Simulation summary

Calculations on MgGe(BO3)2 (space group R-3) with DFT (r2SCAN) yield a volume of 8.7 Å³ per atom.

With DFT (r2SCAN), we obtain for CaMnAs (calcium manganese arsenide) (space group P4/nmm) a volume of 20.9 Å³ per atom.

With DFT (r2SCAN), we obtain for Nb2V10Au3Hg intermetallic (space group Pmmm) a volume of 15.5 Å³ per atom.

With DFT (r2SCAN), we obtain for W2CrCu3 intermetallic (space group P4mm) a volume of 13.5 Å³ per atom.

With DFT (r2SCAN), we obtain for Sc6Ni8Ir8Si7 (scandium nickel iridium silicide) (space group Fm-3m) a volume of 13.8 Å³ per atom.

Calculations on FrWCl7 (francium tungsten chloride) (space group P63/mmc) with DFT (r2SCAN) yield a volume of 39.0 Å³ per atom.

Calculations on CaHfO (calcium hafnium oxide) (space group F-43m) with DFT (r2SCAN) yield a volume of 17.3 Å³ per atom.

With r2SCANh, we obtain for Ca4HfSi4O14·5H2O (space group P1) a volume of 10.1 Å³ per atom.

Calculations on HfTi4N (hafnium titanium nitride) (space group C2/c) with DFT (r2SCAN) yield a volume of 15.8 Å³ per atom.

Calculations on SrFeAlTiN2 (space group P21/m) with DFT-PBEsol yield a volume of 14.2 Å³ per atom.

Calculations on TiIn2Ge (titanium indium germanide) (space group P21) with DFT (r2SCAN) yield a volume of 22.2 Å³ per atom.

Calculations on YAuRu2O6 (yttrium gold ruthenium oxide) (space group P-1) with DFT (r2SCAN) yield a volume of 13.0 Å³ per atom.

Calculations on Zn3InSi (space group Pm) with DFT (r2SCAN) yield a volume of 18.1 Å³ per atom.

Calculations on HfMo2O6 (hafnium molybdenum oxide) (space group P21/c) with DFT (r2SCAN) yield a volume of 11.4 Å³ per atom.

With r2SCAN+rVV10, we obtain for YNi4PSe4 (space group P3) a volume of 19.0 Å³ per atom.

Calculations on bromine pentafluoride (BrF5) (space group P-1) with r2SCAN+rVV10 yield a volume of 13.9 Å³ per atom.

Calculations on VCrGe2 (space group P21/c) (no spin) with DFT (r2SCAN) yield a volume of 14.4 Å³ per atom.

Calculations on Zn4SnO5 (space group Pbca) with r2SCAN+rVV10 yield a volume of 13.3 Å³ per atom.

Calculations on Mg2Ga2O3 (magnesium gallium oxide) (space group C2/m) with DFT (r2SCAN) yield a volume of 11.6 Å³ per atom.

Calculations on kappa-gallium oxide (NSP calculation) with DFT (r2SCAN) yield a volume of 10.2 Å³ per atom. When Ga2O3 (C2/m) is measured, the volume is 10.44 Å³/atom (273 K, diffraction).

Calculations on YInW2N6 (yttrium indium tungsten nitride) (space group Pbca) with r2SCAN+rVV10 yield a volume of 14.2 Å³ per atom.

With DFT (r2SCAN), we obtain for Tc2ZnSi3 (technetium zinc silicide) (space group P4mm) a volume of 13.0 Å³ per atom.

With DFT (r2SCAN), we obtain for PtSi3 (platinum silicide) (space group R-3m) a volume of 18.0 Å³ per atom.

Calculations on Li5Cd4In2VS12 (space group P-4) with DFT (r2SCAN) yield a volume of 23.0 Å³ per atom.